DFT results

crystal & symmetry & system & method & remark & result & measured \\
\hline
LiAuC$_{2}$ & P$\bar{6}$m2 & - & hybrid DFT (HSE06) & - & theoretical width of the largest electronic gap close to E$_{F}$ 2.117 eV; theoretical HOMO-LUMO gap 2.117 eV & - \\
In$_{3}$Ga$_{5}$Se$_{6}$S$_{2}$ & Pm & substitutional Zn on the Ga site (site 4 of 5), 1 in every 10 substituted & HSE06+D3(BJ) & - & theoretical width of the largest electronic gap close to E$_{F}$ 1.321 eV; theoretical HOMO-LUMO gap 0.000 eV & - \\
stannite Cu$_{2}$HgGeS$_{4}$ & I$\bar{4}$2m & substitutional Ta on the Ge site, 1 in every 4 substituted & hybrid DFT (HSE06) & doubtful: the moment doesn't fit the electron count, so bands are partly filled on this k-mesh & theoretical width of the largest electronic gap close to E$_{F}$ 0.723 eV; theoretical HOMO-LUMO gap 0.000 eV; total spin magnetic moment of the cell 0.500 μB; maximum spin magnetic moment on a single atom 0.310 μB & undoped Cu2HgGeS4 (high-temperature orthorhombic, Pmn21): band gap = 1.6 eV \\
YInAl$_{2}$N$_{4}$ & I$\bar{4}$ & neutral vacancy on the N sublattice, 40 atoms per supercell & mBEEF & - & theoretical width of the largest electronic gap close to E$_{F}$ 1.251 eV; theoretical HOMO-LUMO gap 0.500 eV & - \\
Na$_{3}$LiI$_{4}$ & Cmmm & - & r2SCANh & - & theoretical width of the largest electronic gap close to E$_{F}$ 5.095 eV; theoretical HOMO-LUMO gap 5.095 eV & - \\
Au3NbTe4 & P-43m & Pb substituting for Au, 1 in 12 & mBEEF & - & theoretical width of the largest electronic gap close to E$_{F}$ 0.695 eV; theoretical HOMO-LUMO gap 0.000 eV & - \\
Mg$_{2}$Hg$_{5}$Te$_{7}$ & Cm & - & hybrid DFT (HSE06) & - & theoretical width of the largest electronic gap close to E$_{F}$ 0.355 eV; theoretical HOMO-LUMO gap 0.355 eV & - \\
Ge$_{2}$STe & Cc & - & DFT (r2SCAN) & - & theoretical width of the largest electronic gap close to E$_{F}$ 0.521 eV; theoretical HOMO-LUMO gap 0.521 eV & - \\
Cs$_{4}$RhO$_{4}$ & I4/m & substitutional F on the O site, 1 in every 16 substituted & HISS & not the ground state & theoretical width of the largest electronic gap close to E$_{F}$ 2.417 eV; theoretical HOMO-LUMO gap 2.417 eV; total spin magnetic moment of the cell 9 μB; maximum spin magnetic moment on a single atom 1.645 μB & - \\
Hg2Zn3S3Se2 & R3m & neutral Se-on-S antisite (site 1 of 3), 40-atom cell & PBE0 & - & theoretical width of the largest electronic gap close to E$_{F}$ 1.538 eV; theoretical HOMO-LUMO gap 1.538 eV & - \\
In$_{2}$Al$_{4}$P$_{3}$As$_{3}$ & P3m1 & substitutional Ge on the In site (next to 3 As and 1 P), 1 in every 8 substituted & AM05 & doubtful: the moment doesn't fit the electron count, so bands are partly filled on this k-mesh & theoretical width of the largest electronic gap close to E$_{F}$ 0.413 eV; theoretical HOMO-LUMO gap 0.000 eV & - \\
kesterite-type copper zinc tin sulfide & - & - & r2SCANh & - & theoretical width of the largest electronic gap close to E$_{F}$ 1.150 eV; theoretical HOMO-LUMO gap 1.150 eV & - \\
W$_{3}$MoSe$_{3}$Te$_{5}$ & P3m1 & - & RS-DDH & - & theoretical width of the largest electronic gap close to E$_{F}$ 0.822 eV; theoretical HOMO-LUMO gap 0.822 eV & - \\
elpasolite-type K$_{2}$LiFeF$_{6}$ & - & neutral vacancy on the Fe sublattice, 40 atoms per supercell & TASK & - & theoretical width of the largest electronic gap close to E$_{F}$ 1.744 eV; theoretical HOMO-LUMO gap 0.102 eV & - \\
mcbirneyite (copper(II) orthovanadate) & - & - & r2SCAN0 & - & theoretical width of the largest electronic gap close to E$_{F}$ 4.200 eV; theoretical HOMO-LUMO gap 4.200 eV; maximum spin magnetic moment on a single atom 0.784 μB & band gap = 2.18 eV (powder, diffuse reflectance) \\
LiNbO3-type MgTiO3 & R3c & Sn substituting for Mg, 1 in 8 & DD-r2SCANH & - & theoretical width of the largest electronic gap close to E$_{F}$ 3.259 eV; theoretical HOMO-LUMO gap 2.465 eV & undoped MgTiO3 (R-3): band gap = 3.7 eV (298 K) \\
In$_{2}$SnMoO$_{8}$ & Cmmm & neutral vacancy on the In sublattice, 24 atoms per supercell & hybrid DFT (HSE06) & doubtful & theoretical width of the largest electronic gap close to E$_{F}$ 1.544 eV & - \\
CaY2Se4 & Imma & Bi substituting for Se (4-fold site), 1 in 32 & DD-r2SCANH & - & theoretical width of the largest electronic gap close to E$_{F}$ 1.457 eV; theoretical HOMO-LUMO gap 1.457 eV; total spin magnetic moment of the cell 1 μB; maximum spin magnetic moment on a single atom 0.342 μB & - \\
TiGeTe$_{4}$ & Cmc2$_{1}$ & - & HSE06+D3(BJ) & - & theoretical width of the largest electronic gap close to E$_{F}$ 0.588 eV; theoretical HOMO-LUMO gap 0.588 eV & - \\
Cd$_{3}$ZnSeTe$_{3}$ & Pm & neutral vacancy on the Zn sublattice, 32 atoms per supercell & hybrid DFT (HSE06) & - & theoretical width of the largest electronic gap close to E$_{F}$ 1.521 eV; theoretical HOMO-LUMO gap 0.000 eV & - \\
Pb2Bi2S3Po2 & P-3m1 & neutral S vacancy (next to 3 Bi and 3 Pb), 36-atom cell & DSH & doubtful & theoretical width of the largest electronic gap close to E$_{F}$ 0.254 eV & - \\
TiPtS2Se2 & Pm & neutral Se-on-Pt antisite, 24-atom cell & DD-RSH-CAM & - & theoretical width of the largest electronic gap close to E$_{F}$ 1.092 eV; theoretical HOMO-LUMO gap 1.092 eV & - \\
Na$_{5}$GaGe$_{2}$ & P2$_{1}$/m & neutral vacancy on the Ge sublattice (7-fold site), 32 atoms per supercell & hybrid DFT (HSE06) & doubtful: a label or description may not fit the structure that was computed & theoretical width of the largest electronic gap close to E$_{F}$ 0.433 eV; theoretical HOMO-LUMO gap 0.000 eV & - \\
Sc$_{3}$In$_{2}$Ga$_{2}$N$_{7}$ & R3m & substitutional As on the N site (site 6 of 7), with 3.57% arsenic & r2SCAN+SOC & - & theoretical width of the largest electronic gap close to E$_{F}$ 1.248 eV; theoretical HOMO-LUMO gap 1.248 eV & - \\